Q: What does r2SCAN+U give for W8MnCu6PbO32 (space group P1, #1)?
A: The V/N is 11.7 Å³/atom.

Task: estimate the hybrid DFT (HSE06) result for GdBiO3 (space group P42/m).
Answer: computed VBM–CBM gap 2.96 eV
In experiments on GdBiO3 (fluorite-type cubic, Fm-3m), the band gap is 2.25 eV (powder, UV-Vis diffuse reflectance).

Task: estimate the DFT (r2SCAN) result for ZrSc5N6 (space group C2/m, #12).
Answer: V/N 11.5 Å³/atom

Q: What does DFT (r2SCAN) give for In2Hf3N2 (space group P-3m1, #164)?
A: The V/N is 16.2 Å³/atom.

Task: estimate the r2SCAN+rVV10 result for Zn2FeRu(P2O7)2 (space group P-1).
Answer: ΔH_f -2.03 eV per atom

Q: What does PET-MAD, by classical dynamics give for TaTiC2 (space group I4_1/amd, #141) (temperature: 1600)?
A: The mean CLTE, 300 K to 1600 K (MD, universal potential) is 8.4 ppm/°C.

Q: What does r2SCAN+rVV10 give for La6PtBr10 (space group P-1)?
A: The net magnetic moment μ is 0.00 μB per atom.

Task: estimate the DFT (r2SCAN) result for the (100) facet of Gd2S3-type yttrium oxide.
Answer: adsorption energy of the undissociated H2 molecule with the r²SCAN meta-GGA -0.11 eV